First-principles data

Crystal; Space group; System; Functional; Remark; Result; lab value
Cu₂SiSe₂S; Cmc2₁; -; r²SCAN; -; incompressibility 77 GPa; -
GaFeLa₂O₆; P2₁/c; -; r²SCAN; -; "largest atomic magnetic moment 3.89 μ_B; saturation magnetisation μ_0M_s 0.00 T; energy advantage of parallel spin alignment over the best alternative arrangement -30 meV per magnetic atom"; -
ZnLi₂Br₄; Pnma; -; G0W0 with spin-orbit coupling; -; calculated E_gap 6.31 eV; -
SrAs₂O₆; P3̄1m; -; HSE06; -; "calculated direct band gap 5.99 eV; mass density 4.96 g/cc; E_compound − E_competing phases -80 meV atom⁻¹"; -
ordered Mg₀.₅Zn₀.₅Te; P4̄m2; point defect Sb_Te; r2SCAN+rVV10, against HSE06's band edges; -; "donor depth below Ec 2.44 eV; acceptor level position above Ev 0.89 eV; ionization energy of the deepest defect level, measured from the nearer band edge 0.89 eV"; -
Pd₇Ge; Fm3̄m; -; r²SCAN; -; E_f -0.18 eV atom⁻¹; -
CrW7S16; P-6m2; -; HSE06+D3; -; magnetic moment 0.00 μB/atom; -
Hf7TiO16; P1; -; r²SCAN; -; volume 11.0 A^3/atom; -
Al₂MgO₄ spinel; Fd3̄m; -; r2SCAN+rVV10; -; E_f -3.30 eV atom⁻¹; formation enthalpy = -2299 kJ/mol, or -3.404 eV/atom (298 K, NIST-JANAF thermochemical tables)
Zn₂MgTe₃; Cc; -; r2SCAN+rVV10; -; "Eb (hydrogenic donor) 24.5 meV; effective Bohr radius of a hydrogenic donor 31.8 Å; effective static dielectric constant seen by a point charge 9.2"; -
ferrobustamite (FeCa₅Si₆O₁₈); -; -; r²SCAN; the magnetic order is undecided; "largest atomic magnetic moment 3.47 μ_B; saturation magnetisation μ_0M_s 0.12 T; energy advantage of parallel spin alignment over the best alternative arrangement 0.0 meV per magnetic atom"; -
ScPd; Pm-3m; (110) surface; r2SCAN+rVV10; -; electron work function 3.70 eV; -